Calculated properties

Q: What does MACE-MPA-0 (machine-learned potential) give for TiSnO4 (P21/c)?
A: The volume per atom is 10.7 Å³ per atom.

Q: What does r2SCAN+rVV10 give for TaReS4 (Pm) (remark: doubtful: it includes the strain energy of another functional's geometry)?
A: The enthalpy of formation is -1.06 eV atom⁻¹.

Task: estimate the GGA-PBEsol result for orthorhombic MgGeN2 (Pna2_1, no. 33).
Answer: lattice parameter along the a axis 5.500 angstrom, unit-cell parameter b 6.623 angstrom, c-axis length 5.176 angstrom, mass density 4.401 g/cm³, ⟨d_NN⟩ 1.913 angstrom and minimum distance between any two atoms 1.854 angstrom
Experimentally, it has a = 5.494, b = 6.611, c = 5.166 Å (wurtzite-derived orthorhombic, powder, on the paper's own axes) and a density of 4.41 g/cm³ (X-ray density, X-ray powder diffraction).

Task: estimate the DFT-LDA result for Al3NiRu2 (Cmmm, no. 65).
Answer: DOS within ~0.4 eV of E_F 0.316 states/eV per atom

Task: estimate the HSE06 hybrid DFT result for Sn2PbGe3Si4 (Pm) (remark: doubtful: it includes the strain energy of another functional's geometry).
Answer: energy of mixing ΔE_mix (reference states: Sn3Ge3Si4 and Pb3Ge3Si4, both in space group Cm) 2.064 meV per atom

Task: estimate the PBEsol+D3(BJ) result for zinc-blende CdTe (F-43m).
Answer: volume per atom 33.5 Å³ per atom
Experiment gives CdTe (F-43m) a volume of 34.01 Å³/atom (diffraction).

Q: What does LAK give for TiTlKF6 (P3m1, no. 156) (remark: doubtful)?
A: The CBM effective mass is 8.41 m_e.

Q: What does GGA-PBE give for the (10-10) surface of SiNb2N3 (P-3m1) (9.9 Å film)?
A: The work function φ is 3.92 eV.

Task: estimate the SevenNet-l3i5 (machine-learned potential) result for the rutile TiO2 (100) surface (P4_2/mnm, no. 136) (slab thickness = 7.0 Å).
Answer: surface energy 0.74 J m⁻²
In experiments on TiO2 (rutile, P42/mnm), the mean surface energy is 2.2 J/m² (surface enthalpy).

Q: What does r2SCAN meta-GGA give for ScInGa2Al2N6 (Cm)?
A: The enthalpy of formation is -1.05 eV atom⁻¹.

Q: What does DFT-LDA give for the (11-20) surface of Zn5S2Te3 (R3m) (4.1 Å film)?
A: The E_vac − E_VBM is 5.74 eV.

Task: estimate the vdW-DF-C09 result for a sheet of YCl (R-3m) (2 layers).
Answer: work function φ 4.70 eV

Q: What does PET-OMat-S (machine-learned potential) give for Mg6SeSTe4 (Cm, no. 8)?
A: The G_VRH is 32.72 GPa, the VRH Young's modulus is 80.82 GPa, the highest Γ-point phonon frequency of the simulation cell is 301.0 1/cm, the energy of mixing ΔE_mix (reference states: Mg3SeTe2 and Mg3STe2, both in space group C2/m) is 0.861 meV per atom, the polycrystalline Poisson's ratio ν (Hill average) is 0.235 and the longitudinal acoustic velocity (polycrystalline average) is 4.641 km s⁻¹.

Q: What does GGA-PBEsol give for an Al-for-Ge substitution (AlGe) (site 1 of 2) in ordered Hf0.5Zr0.5GeO4 (I-4m2, no. 119) (1 in every 6 substituted)?
A: The maximum local spin moment is 0.117 μ_B.

Q: What does GGA-PBE give for hexagonal GdCl3?
A: The magnetization M is 1.75 μB per atom.
Experimentally, it has a saturation moment per atom of 1.75 μB.

Q: What does GGA-PBE give for neutral Li at an interstitial site (Li(i)) in Ga2S2Te (I4_1md, no. 109) (30-atom host supercell, chemical potentials taken from the elemental phases) (remark: doubtful: it includes the strain energy of another functional's geometry)?
A: The E_form is -0.16 eV.

Task: estimate the PBE+D3(BJ) result for a 2D sheet of BiSbSe3 (R3m, no. 160) (thickness of 2 layers) (remark: doubtful).
Answer: electron affinity (EA) 4.98 eV

Q: What does WC give for Ta2O5 (Pbam, no. 55)?
A: The theoretical energy gap is 2.98 eV.
In experiments on Ta2O5 (phase not stated), the band gap is 4.2 eV (300 K).

Task: estimate the GGA-PBE result for Co4PdPtNi8 (P2/m).
Answer: mass density 10.17 g/cm³, ⟨d_NN⟩ 2.481 angstrom, lattice parameter along the a axis 4.442 angstrom, unit-cell parameter b 2.567 angstrom, c-axis length 14.50 angstrom and conventional-cell β 95.85 °

Task: estimate the PBE+D3(BJ) result for P4S3Se3 (Cm).
Answer: DOS within ~0.4 eV of E_F 0.118 states/eV per atom

Task: estimate the r2SCAN meta-GGA result for FeLiAs (P4/nmm, no. 129).
Answer: magnetization M 0.74 μB per atom

Task: estimate the SCAN result for Ag2AlInW4O16 (P2) (remark: doubtful: it includes the strain energy of another functional's geometry).
Answer: energy of mixing ΔE_mix (reference states: AgInW2O8 and AgAlW2O8, both in space group P2/c) 13.73 meV per atom

Q: What does vdW-DF2 give for the B2NP (11-20) surface (R3m, no. 160) (slab thickness = 5.8 Å)?
A: The theoretical energy gap is 1.37 eV.

Task: estimate the PBE+D3(BJ) result for a sheet of InGaSSe (R3m) (3 layers) (remark: doubtful).
Answer: E_vac − E_VBM 6.15 eV

Task: estimate the GGA-PBE result for the In2Zn (101) surface (I4/mcm, no. 140) (slab thickness = 10.8 Å).
Answer: ⟨d_NN⟩ 2.868 angstrom, separation of the film's two opposite outermost atomic planes 9.473 angstrom and minimum distance between any two atoms 2.689 angstrom

Q: What does GGA-PBE give for the ilmenite-type NbNaO3 (10-11) surface (R-3, no. 148) (slab thickness = 17.7 Å)?
A: The E_vac − E_VBM is 6.20 eV.

Task: estimate the GGA-PBE result for a (11-20) film of CdS (about 8 Å thick).
Answer: lattice parameter along the a axis 6.817 angstrom, unit-cell parameter b 7.255 angstrom, ⟨d_NN⟩ 2.497 angstrom and thickness t measured between outermost atomic centres 6.587 angstrom

Q: What does PBE+D3(BJ) give for a sheet of PtSTe (P3m1) (2 layers) (remark: doubtful)?
A: The work function φ is 4.06 eV.

Task: estimate the rVV10 result for GeBi2Te4 (R3m, no. 160).
Answer: lowest zone-center optical phonon frequency (negative if imaginary) 32.84 1/cm

Task: estimate the rev-vdW-DF2 result for a 2D sheet of Fe6SSe5 (Pm, no. 6) (number of layers: 1) (remark: doubtful).
Answer: theoretical energy gap 0.00 eV

Q: What does GGA-PBEsol give for Ga2TaScAs2 (F222, no. 22)?
A: The DOS within ~0.4 eV of E_F is 0.427 states/eV per atom.

Q: What does GGA-PBE give for the NiCo3B2 (110) surface (Fmm2, no. 42) (slab thickness = 5.4 Å)?
A: The ⟨d_NN⟩ is 2.031 angstrom, the separation of the film's two opposite outermost atomic planes is 4.562 angstrom and the minimum distance between any two atoms is 1.966 angstrom.